First-principles data

| Compound | Symmetry | System | Method | Remark | Result | measured |
|---|---|---|---|---|---|---|
| BaAl4 | I4/mmm | +3% biaxial strain in the (001) plane | GGA-PBE | - | D(E) averaged from about 0.2 eV below to about 0.2 eV above EF 0.311 states/eV per atom; E_strained − E_unstrained 11.61 meV per atom; average in-plane stress (σxx + σyy)/2 (tensile > 0) 2.393 GPa | - |
| GaP | - | ultrathin sheet, on the lattice of InP | GGA-PBEsol | doubtful | work function 5.7 eV | - |
| hexagonal Ba3CaTa2O9 | No. 194 | - | MACE-MPA-0 (machine-learned potential) | - | formation energy per atom -3.2 eV per atom | - |
| galaxite (MnAl2O4) | - | -2.4% biaxial strain in the (001) plane, other dimensions held | GGA-PBEsol | - | max. atomic spin moment ms 3.743 Bohr magnetons; E_strained − E_unstrained 16.37 meV per atom; average in-plane stress (σxx + σyy)/2 (tensile > 0) -11.56 GPa | unstrained MnAl2O4 (spinel, Fd-3m): ordered moment = 3.58 μB (for Mn, 4.2 K, tetrahedral site, inversion 0.042, not corrected for inversion, neutron diffraction) |
| rhombohedral Mo2Ti2CN3 | No. 160 | - | PET-OMAD-S (machine-learned potential) | - | Voigt–Reuss–Hill shear modulus 135.9 GPa; E_Hill 351.6 GPa; c11 446.2 GPa; c12 183.3 GPa; c13 220.5 GPa; c33 414.3 GPa | - |
| rhombohedral Pb2HfTiO6 | No. 160 | - | GGA-PBE | doubtful: it includes the strain energy of another functional's geometry | E − E(P4/mmm) -31.61 meV per atom | - |
| tetragonal RhAuPb4 | No. 97 | - | GGA-PBE | - | D(E) averaged from about 0.2 eV below to about 0.2 eV above EF 0.538 states/eV per atom | - |
| trigonal Zn2SSe | No. 156 | +3% biaxial strain in the (11-20) plane | r²SCAN | - | calculated energy gap 1.6 eV | - |
| orthorhombic Pt5Ni3 | No. 35 | - | WC | - | magnetic moment 0.5 Bohr magnetons per atom | - |
| tetragonal Mn2Co2N | No. 123 | - | PET-OMat-S (machine-learned potential) | - | average volume per atom 11 A^3/atom | - |
| monoclinic Pb3Ti2SnO9 | No. 6 | +1.6% uniaxial strain along [010] | GGA-PBE | doubtful | hole eff. mass (directional harmonic avg.) 0.687 m_0 | - |
| orthorhombic KCoO2 | No. 67 | +2% biaxial strain in the (001) plane | LDA | - | me* 3.05 m_0 | - |
| orthorhombic VNbC2 | No. 74 | - | PET-OMAD-S (machine-learned potential) | - | Voigt–Reuss–Hill shear modulus 155.0 GPa; E_Hill 393.6 GPa; maximum zone-centre vibrational frequency of the computational cell 776.7 1/cm; energy relative to the R-3m ordering 17.46 meV per atom; Poisson's ratio (Voigt–Reuss–Hill average) 0.270; polycrystalline longitudinal sound velocity 8.382 km/s | - |
| monoclinic Mn2SeTe | No. 10 | +1.5% uniaxial strain along [001] | r²SCAN | - | average volume per atom 23 A^3/atom | - |
| rhombohedral KGaSTe | No. 160 | - | PET-MAD-S 1.6+D3(BJ) (machine-learned potential) | without LO-TO splitting | top zone-centre optical mode 474 1/cm | - |
| tetragonal Sr3HfMn2O9 | No. 123 | - | GGA-PBE | not the ground state; doubtful | D(E) averaged from about 0.4 eV below to about 0.4 eV above EF 0.203 states/eV per atom; spin polarization ratio near the Fermi energy 70.25 % | - |
| monoclinic SiGe | No. 8 | - | PET-OMAD-S (machine-learned potential) | - | formation energy per atom 0.0 eV per atom | - |
| rhombohedral MgZn4S5 | No. 160 | - | GGA-PBEsol | - | cell parameter a 3.823 Å; c 47.08 Å; theoretical density 3.730 g/cm³; average nearest-neighbor distance 2.329 Å; shortest S–neighbor distance in the first coordination shell 2.319 Å; longest S bond length in the first coordination shell 2.452 Å | - |
| orthorhombic BaPb | No. 63 | - | AM05 | - | average volume per atom 40 A^3/atom | - |
| trigonal GaAlN2 | No. 156 | - | PBEsol+D3(BJ) | - | average ε∞ 5.237; long-wavelength refractive index n∞ averaged over polarisation directions 2.288; optical birefringence (extraordinary minus ordinary) 0.037 | Al0.5Ga0.5N (alloy, P63mc): electronic permittivity = 4.4 (film, in the basal plane, infrared ellipsometry) |
| orthorhombic TaVRe | No. 74 | - | GGA-PBE | - | average volume per atom 16 A^3/atom | - |
| orthorhombic ZnSnSSe | No. 38 | at 6 GPa | GGA-PBEsol | - | average volume per atom 19 A^3/atom | - |
| monoclinic HfZr3O8 | No. 12 | -4.5% uniaxial strain along [010], other dimensions held | GGA-PBEsol | - | E_strained − E_unstrained 41.18 meV per atom; uniaxial stress σ (positive in tension) -23.60 GPa | - |
| triclinic Sr2Sc2FeO6 | No. 1 | - | PBE+U | - | average volume per atom 14 A^3/atom | - |
| cubic OsSe2 | No. 205 | - | GGA-PBEsol | - | D(E) averaged from about 0.4 eV below to about 0.4 eV above EF 0.082 states/eV per atom | - |
| monoclinic TiPtS2Se2 | No. 10 | on the lattice of ZrPtS2Se2 | HSE | - | calculated energy gap 0.7 eV | - |
| tetragonal Hf2MnCo | No. 107 | - | SevenNet-l3i5 (machine-learned potential) | - | formation energy per atom -0.3 eV per atom | - |
| rhombohedral Ta3V8W | No. 160 | +2.4% biaxial strain in the (0001) plane, other dimensions held | GGA-PBE | - | average nearest-neighbor distance 2.668 Å; shortest V–neighbor distance in the first coordination shell 2.515 Å; longest V bond length in the first coordination shell 2.575 Å | - |
| cubic Zr5SiN8 | No. 216 | - | LDA | - | calculated smallest valence-to-conduction band gap at the same k-point 0.809 eV | - |
| orthorhombic La2Sc2InGa2N7 | No. 44 | on the lattice of Y2Sc2InGa2N7 | r²SCAN | - | average nearest-neighbor distance 2.158 Å; mean La-site bond distance (CN = 6) 2.416 Å | - |
| rhombohedral Zr2Ta3N5 | No. 166 | at 20 GPa | r²SCAN | - | calculated energy gap 0.0 eV | - |
| Bi2Ga4Se6Te3 | - | sheet | r²SCAN | - | calculated energy gap 0.0 eV | - |